{"formula": "trigonal AlGa2As3", "sg": "P3m1", "case": "(0001) biaxial strain, ε = +2.4%", "xc": "DFT-PBEsol", "remark": "doubtful", "largest As–ligand distance in the first coordination shell [Å]": 2.495}
{"formula": "rhombohedral IrMo3O8", "sg": "R-3", "case": "(0001) biaxial strain, ε = -2.4%", "xc": "DFT (r2SCAN)", "near-Fermi-level density of states (DOS, window half-width ≈ 0.4 eV) [states/eV per atom]": 0.219, "spin polarization near the Fermi level [%]": 80.84, "maximum local spin moment [μB]": 1.039}
{"formula": "monoclinic SnSi3C2Ge2", "sg": "Cm", "xc": "PET-OMat-S (machine-learned potential)", "lowest zone-center optical phonon frequency (negative if imaginary) [cm^-1]": 86.33}
{"formula": "orthorhombic NiPtGeSi", "sg": "Pmn21", "case": "(100) biaxial strain, ε = +0.75%", "xc": "DFT-PBEsol", "largest Ni–ligand distance in the first coordination shell [Å]": 2.934, "ε_⊥ (normal to the (100) plane) [%]": -0.865}
{"formula": "orthorhombic NiScF5", "sg": "Cmcm", "xc": "PBE+U", "maximum local spin moment [μB]": 1.860}
{"formula": "B2 AlRu", "sg": "Pm-3m", "case": "[001] axis strained uniaxially by +2.4%", "xc": "DFT (r2SCAN)", "near-Fermi-level density of states (DOS, window half-width ≈ 0.2 eV) [states/eV per atom]": 0.775, "⟨v_F⟩ [10⁵ m/s]": 5.634}
{"formula": "orthorhombic NbYO4", "sg": "Cmmm", "case": "at 7.5 gigapascals", "measured": "NbYO4 (monoclinic fergusonite, C2/c) at ambient pressure: band gap 4.55 eV (powder, UV-vis diffuse reflectance)", "xc": "DFT-PBE", "calculated electronic band gap [eV]": 2.34}
{"formula": "1T-PtSe2", "sg": "P-3m1", "measured": "plasma energy 1.09 eV (in the basal plane, 10 K, Drude-Lorentz fit to infrared conductivity)", "xc": "PBE+D3(BJ)", "near-Fermi-level density of states (DOS, window half-width ≈ 0.2 eV) [states/eV per atom]": 0.245, "⟨v_F⟩ [10⁵ m/s]": 4.601, "Drude ħω_p (ab-plane component) [eV]": 3.083, "Drude plasma frequency for light polarized along c [eV]": 2.622, "direction-averaged resistivity scaling figure of merit (ρ_0λ) [10⁻¹⁶ Ω m²]": 28.21, "resistivity–mean free path product in the basal plane [10⁻¹⁶ Ω m²]": 26.75}